DFT results

Formula  Symmetry  expt.  Method  Remark  Result
urania  Fm-3m  -  HSEsol  in its own antiferromagnetic order  magnetic moment 0.00 μ_B/atom
KY(TeO3)2  Pnma  a = 13.563, b = 5.991, c = 8.56 Å (298 K, diffraction, on the paper's own axes)  r2SCANh  -  lattice parameter along the a axis 13.616 Å; lattice parameter b 5.998 Å; length of lattice vector c 8.586 Å
AlB2-type magnesium diboride  -  a = 3.086, c = 3.524 Å (hexagonal)  vdW-DF-cx  -  lattice parameter along the a axis 3.081 Å; length of lattice vector c 3.510 Å
hcp terbium  -  saturation moment per atom = 9.34 μB (hcp, 0 K)  optB86b-vdW  4f moments left out  magnetic moment 0.00 μ_B/atom